DFT results

ScNbN2Br2 [P-6m2] by GGA-PBEsol -> density of states within about 0.2 eV of the Fermi level 0.727 states/eV per atom
InGa2P2As [P3m1], 6 GPa by r²SCAN -> change in volume -6.720 %
Hf4TiCN4 [R3m] by GGA-PBE -> volume 11 Å³ per atom
WSiC2 [P-4m2] by PET-MAD-S 1.6 (machine-learned potential) -> energy of formation 0.4 eV per atom
B2NP [P-6m2] by LDA -> lowest optical phonon at the zone centre (negative if imaginary) -323.6 cm⁻¹
RhPt [P4/mmm], biaxial ε∥ = +0.8%, (110) plane by optB88-vdW -> density of states within about 0.2 eV of the Fermi level 1.911 states/eV per atom, energy relative to the unstrained cell 2.101 meV/atom, mean in-plane stress, positive in tension 2.373 GPa
Pb2HfTiO6 [R3m] by SCAN -> computed band gap 3.0 eV
Cd4SSeTe2 [Pm] by Stillinger-Weber (force field) -> bulk modulus 48 GPa
RuCoSi4 [P4/mmm] by AM05 -> density of states within about 0.2 eV of the Fermi level 0.411 states/eV per atom
Ta2O5 [C2/m], -1% biaxial strain in the (100) plane by GGA-PBE -> lattice constant a 8.698 Å, lattice constant b 6.668 Å, lattice constant c 5.889 Å, density 5.733 g/cm³, mean distance to the nearest neighbour 1.885 Å, shortest distance from O to its first shell of neighbours 1.864 Å [expt.: unstrained Ta2O5 (phase not stated): density = 8.2 g/cm³ (given as specific gravity)]
tetragonal CrB, sheared by +6.75% between the [110] and [001] axes by PET-MAD-S 1.6 (machine-learned potential) -> energy relative to the unstrained cell 23.40 meV/atom, shear stress 13.79 GPa
24R-ZnS [R3m] by PET-OMat-S (machine-learned potential) -> volume 20 Å³ per atom [expt.: ZnS (P63mc): volume = 19.81 Å³/atom (diffraction)]